{"compound": "Mg3HfCo8", "space_group": "P3m1", "method": "vdW-DF", "density of states within about 0.4 eV of the Fermi energy [states/eV per atom]": 1.157, "spin polarization P close to the Fermi level [%]": -41.80, "maximum local spin moment [μ_B]": 1.200}
{"compound": "CsAgO2", "space_group": "Pmmm", "method": "PBEsol", "remark": "doubtful", "mean electronic dielectric constant ε_∞": 5.630, "static refractive index n(0) averaged over directions": 2.373}
{"compound": "Y5ScRh3Pd3", "space_group": "Imm2", "method": "MACE-MPA-0 (machine-learned potential)", "volume per atom [Å3/atom]": 20.5}
{"compound": "CoNb2Si2", "space_group": "C2/m", "method": "r2SCAN", "volume per atom [Å3/atom]": 14.1}
{"compound": "Mg2HgZnS4", "space_group": "Cm", "system": "(010) plane strained biaxially by +3%", "method": "GLLB-SC", "calculated smallest direct gap [eV]": 2.322}
{"compound": "Ti4Mn3Rh", "space_group": "P4/mmm", "method": "LDA", "density of states within about 0.2 eV of the Fermi energy [states/eV per atom]": 0.850}
{"compound": "CsSe3", "space_group": "P-1", "method": "r2SCAN", "volume per atom [Å3/atom]": 36.5}
{"compound": "LiTaO3", "space_group": "Cmcm", "method": "PBEsol", "wavenumber of the lowest-lying optical phonon at the Brillouin zone centre (negative if imaginary) [cm-1]": 66.26, "mean electronic dielectric constant ε_∞": 3.263, "static refractive index n(0) averaged over directions": 1.806, "experimental value": "LiTaO3 (R3c): electronic permittivity 4.73 (single crystal, at 500 nm, in the basal plane, square of index near 500 nm, not long-wavelength limit), refractive index 2.18 (single crystal, at 633 nm, listed as n0)"}
{"compound": "HfTiNi2Ge4", "space_group": "P4mm", "method": "HISS", "bulk elastic modulus [GPa]": 140}
{"compound": "Sc4Sb2BiP", "space_group": "P-3m1", "method": "HSE06", "density of states within about 0.2 eV of the Fermi energy [states/eV per atom]": 0.166}
{"compound": "BiOF", "space_group": "R-3m", "method": "HISS", "volume per atom [Å3/atom]": 15.4, "experimental value": "BiOF (P4/nmm): volume 14.66 Å³/atom (diffraction)"}
{"compound": "ZrTiMoCo", "space_group": "P4mm", "method": "PBEsol", "volume per atom [Å3/atom]": 15.4}
{"compound": "Zn4SSeTe2", "space_group": "C2/m", "method": "PET-OMat-S (machine-learned potential)", "enthalpy of formation [eV per atom]": -0.28}
{"compound": "MgAl2SnO6", "space_group": "P-3m1", "method": "LAK", "median optical excitation energy [eV]": 11.30}
{"compound": "GeCO4", "space_group": "I-4", "method": "SevenNet-l3i5 (machine-learned potential)", "C44 [GPa]": 46.27, "Poisson's ratio (Hill)": 0.225, "polycrystalline P-wave velocity [km s⁻¹]": 5.398, "speed of sound (shear waves, polycrystal) [km s⁻¹]": 3.215, "elastic Debye temperature θ_D [K]": 470.1}
{"compound": "PtPdCo3", "space_group": "Imm2", "method": "r2SCAN", "density of states within about 0.2 eV of the Fermi energy [states/eV per atom]": 0.778, "spin polarization P close to the Fermi level [%]": -65.52, "maximum local spin moment [μ_B]": 2.042}